Computed values

Al$_{6}$N$_{5}$P [#156], in the unit cell of Ga$_{6}$N$_{5}$P by GGA-PBEsol => electronic density of states near the Fermi level (within about 0.4 eV) 0.087 states/eV per atom
LuMn$_{3}$Ni$_{4}$O$_{12}$ [#204] by PBE+U => unit-cell parameter a 7.345 Å
HfS$_{5}$SeSn$_{2}$, two-dimensional crystal, both in-plane lattice constants changed by +1.5% by HSE06@PBE (remark: doubtful) => ionization potential 6.98 eV
Co$_{3}$Ge$_{2}$SiTi$_{3}$ [#189], (0001) biaxial strain, ε = -4.5% by GGA-PBEsol => electronic density of states near the Fermi level (within about 0.2 eV) 0.584 states/eV per atom, largest atomic spin magnetic moment 0.000 μB, mean biaxial stress (tension positive) -15.93 GPa
ZrSiO$_{4}$ (zirconium silicate) [#12] by r²SCAN => volume per atom 12.2 Å³/atom; vs measured: ZrSiO4 (I41/amd): volume = 10.90 Å³/atom (diffraction)
La$_{3}$Pt$_{2}$ [#148] by LDA => electronic density of states near the Fermi level (within about 0.4 eV) 0.994 states/eV per atom
GaIr$_{4}$Sr$_{2}$Zr$_{2}$ [#12] by WC => electronic density of states near the Fermi level (within about 0.2 eV) 0.587 states/eV per atom
CoSb$_{2}$ (cobalt diantimonide) [#205] by MACE-MPA-0 (machine-learned potential) => ΔH$_{f}$ -0.07 eV/atom; vs measured: CoSb2 (P21/c): formation enthalpy = -54 kJ/mol, or -0.187 eV/atom (298 K)
PbTiO$_{3}$ (lead titanate) [#221], in the unit cell of PbHfO$_{3}$ by GGA-PBE => incompressibility 88 GPa; vs measured: unstrained PbTiO3 (tetragonal perovskite, P4mm): bulk modulus = 88 GPa (single crystal, Brillouin light scattering)
In$_{5}$N$_{7}$Y$_{2}$ [#166] by LDA => volume per atom 12.8 Å³/atom
Ag$_{6}$AuIn$_{4}$Ni [#8], (010) biaxial strain, ε = +2% by r²SCAN => unit-cell parameter a 10.38 Å, unit-cell edge length b 9.460 Å, lattice parameter c 5.226 Å, crystal density 10.13 g/cc, mean NN distance 2.822 Å, smallest first-neighbour distance of indium 2.750 Å
GeS$_{3}$Sn$_{2}$ [#164] by AM05 => volume per atom 22.6 Å³/atom
rhombohedral In$_2$GaAlSe$_6$ [R3], uniaxially strained by -1.5% along [11$\bar{2}$0], zero transverse strain by GGA-PBE (remark: doubtful: the k-mesh, or the interpolation on it, may be too coarse) => electronic density of states near the Fermi level (within about 0.2 eV) 0.015 states/eV per atom
BiCl$_{3}$ (bismuth chloride) [#221], (001) biaxial strain, ε = -1% by PET-MAD-S 1.6 (machine-learned potential) => volume per atom 38.7 Å³/atom; vs measured: unstrained BiCl3 (Pna21): volume = 27.58 Å³/atom (diffraction)
rock-salt mercury sulfide [#225] by LDA (VWN) => electronic density of states near the Fermi level (within about 0.2 eV) 0.469 states/eV per atom, average electron speed at the Fermi level 5.907 10⁵ m/s
Cd$_{6}$Se$_{5}$Te [#8], (010) biaxial strain, ε = +2.25% by GGA-PBEsol => energy difference ΔE with respect to the unstrained lattice 5.981 meV atom⁻¹, mean biaxial stress (tension positive) 1.593 GPa
Zr2Mo2Si3Ge [Pm] by GGA-PBE => ⟨d$_{NN}$⟩ (Mo site, 11-fold coordination) 2.840 Å
Cd6S3SeTe2 [P3m1], +3% biaxial strain in the (11-20) plane by PET-OMat-S (machine-learned potential) => volume per atom 30.9 Å³/atom
Hf$_{2}$S$_{2}$SeTe, two-dimensional crystal, both in-plane lattice constants changed by +0.5% by HSE06@PBE => E$_{vac}$ − E$_{CBM}$ 4.51 eV
Ge$_{2}$SiSn [#115] by MACE-MPA-0 (machine-learned potential) => VRH shear modulus G 23.17 GPa, Hill-averaged Young's modulus 61.20 GPa, elastic stiffness c11 88.88 GPa, elastic stiffness c12 34.76 GPa, elastic stiffness c13 46.03 GPa, elastic stiffness c33 80.36 GPa
VSe$_{2}$ (vanadium diselenide), two-dimensional crystal by rSCAN => ionization potential 5.96 eV
S$_{4}$Sc$_{2}$Zn [#227] by PET-OMat-S (machine-learned potential) => volume per atom 21.0 Å³/atom
AlV$_{3}$ [#223], non-spin-polarized by GGA-PBEsol => calculated energy band gap 0.00 eV; vs measured: AlV3 (A15, Pm-3n): band gap = 0 eV (a metal, no gap)
Co$_{4}$GeSi$_{3}$ [#4] by WC => electronic density of states near the Fermi level (within about 0.4 eV) 0.620 states/eV per atom
SnSi2O6 [C222], +1% uniaxial strain along [010] by GGA-PBE => volume per atom 16.5 Å³/atom
LiAg2 [P-62m] by LDA (remark: doubtful: it includes the strain energy of another functional's geometry) => ΔH$_{f}$ -0.14 eV/atom
ZrSi5Ge6 [P3m1] by r²SCAN => volume per atom 22.5 Å³/atom
C$_{2}$GeMn$_{6}$Pb [#123] by GGA-PBE => crystal density 8.993 g/cc, mean NN distance 2.090 Å, unit-cell parameter a 3.858 Å, lattice parameter c 7.857 Å, ⟨d$_{NN}$⟩ (Pb site, 12-fold coordination) 2.841 Å
Mn$_{2}$P$_{2}$S$_{3}$Te$_{3}$, two-dimensional crystal, both in-plane lattice constants changed by +2% by GGA-PBEsol => electronic density of states near the Fermi level (within about 0.2 eV) 0.394 states/eV per atom, spin polarisation near the Fermi level 55.30 %, largest atomic spin magnetic moment 3.816 μB, energy difference ΔE with respect to the unstrained lattice 5.674 meV atom⁻¹, average in-plane stress (tensile positive) 1.412 N/m
Cu3Sn [P63/mmc], -3% biaxial strain in the (0001) plane by PET-OMat-S (machine-learned potential) => volume per atom 14.1 Å³/atom; vs measured: unstrained Cu3Sn (Cmcm): volume = 14.29 Å³/atom (293 K, diffraction)
rock-salt zinc telluride by GGA-PBEsol => volume per atom 22.7 Å³/atom; vs measured: ZnTe (F-43m): volume = 28.22 Å³/atom (diffraction)
Hg$_{5}$SSe$_{4}$ [#160], -1% uniaxial strain parallel to [0001] by Stillinger-Weber (force field) => energy difference ΔE with respect to the unstrained lattice 0.538 meV atom⁻¹, axial stress under uniaxial loading (tensile positive) -0.624 GPa